Calculated properties

1. Li₂V₂O₅(SO₄) in P3̄, without spin polarization: r²SCAN+U cell volume per atom 15 Å³ per atom
2. Lu2CuRuO6 in P21/c: r2SCAN meta-GGA crystal density 8.90 g/cm3, atomization energy per atom 5.99 eV per atom
3. Mn2Ge3 in P-3m1: r2SCAN meta-GGA B_0 64 GPa
4. Na₂TeBr₆ in P3̄1m: HSEsol computed smallest valence-to-conduction band separation at the same k-point 3.01 eV, crystal density 3.92 g/cm3, energy relative to competing phases 64 meV per atom
5. Cr₂Te₃ in P3̄1c: r2SCAN meta-GGA site magnetic moment (max.) 3.37 μB, saturation magnetic polarisation J_s 0.55 T, absolute spin polarisation at the Fermi level 76 %, min(E_non-FM) − E_FM 34 meV per magnetic atom; vs expt.: ordered moment 2.1 μB (for Cr, neutron diffraction), net moment 0.8 μB/atom (from magnetisation measurements)
6. TlCrCl₃ in C2/c: r²SCAN+U+rVV10 site magnetic moment (max.) 3.46 μB, saturation magnetic polarisation J_s 0.38 T, min(E_non-FM) − E_FM 6 meV per magnetic atom
7. Zn₂NCl in Pna2₁: DFT (PBE) cell volume per atom 18 Å³ per atom
8. MnHg₂ in P6/mmm: DFT (PBE) site magnetic moment (max.) 4.10 μB, saturation magnetic polarisation J_s 0.00 T, absolute spin polarisation at the Fermi level 0.0 %, min(E_non-FM) − E_FM -39 meV per magnetic atom
9. La₄C₂TeCl₂ in P3̄m1: r²SCAN+D4 cell volume per atom 27 Å³ per atom
10. Cr4MnCoC2 in Pmn21: DFT (PBE) net magnetic moment μ 0.0 μB/atom
11. MgRu₂O₆ in P4₂/mnm: r2SCAN meta-GGA site magnetic moment (max.) 1.26 μB, saturation magnetic polarisation J_s 0.00 T, min(E_non-FM) − E_FM -224 meV per magnetic atom
12. LiSrAlF₆ in P312: r²SCAN0 cell volume per atom 12 Å³ per atom
13. ε-FeO(OH): r²SCAN+U site magnetic moment (max.) 3.92 μB, saturation magnetic polarisation J_s 0.00 T, min(E_non-FM) − E_FM -192 meV per magnetic atom; vs expt.: FeO(OH) (α (goethite), Pnma): ordered moment 4 μB (for Fe); FeO(OH) (α, goethite, Pnma): saturation magnetisation 0.0025 T (298 K, approximate, weak ferromagnetism of antiferromagnet)
14. (C3H3N3)2(I2) in P-1: HSE06 hybrid DFT computed smallest valence-to-conduction band separation at the same k-point 3.72 eV
15. KFe₄O₇ in P312, element: K: r²SCAN+U mean potential for potassium intercalation 3.25 V
16. LaIr₃Ge₂ in P6/mmm, pair: Ge Ir: PET-MAD, in a cluster expansion on structures that the potential relaxed and DFT didn't (remark: or higher) order–disorder transition temperature from an MLIP-based cluster expansion 4000 K, T for full site disorder (MLIP-based CE) 4000 K